Experimentally, Al3GaO6 (alloy, R-3c) has a band gap of 7.88 eV (film, XPS energy-loss onset).
Q: What does HISS give for Al3GaO6 in Pc (+1% uniaxial strain along [010])?
A: The calculated minimum vertical band gap is 7.552 eV.

In experiments on BP (F-43m), the smallest direct gap is 4.25 eV (film, photo- and electroreflectance).
Task: estimate the GW (G0W0 from HSE06) result for wurtzite BP in #186 (+3% [112̄0] uniaxial strain, lateral dimensions fixed).
Answer: calculated minimum vertical band gap 3.561 eV

Task: estimate the DD-r2SCANH result for cubic Tl₃VSe₄ in #217.
Answer: calculated minimum vertical band gap 2.617 eV

Q: What does hybrid DFT (HSE06) give for InAl2NAs2 in I-4m2 (+2% biaxial strain in the (001) plane)?
A: The calculated minimum vertical band gap is 0.601 eV.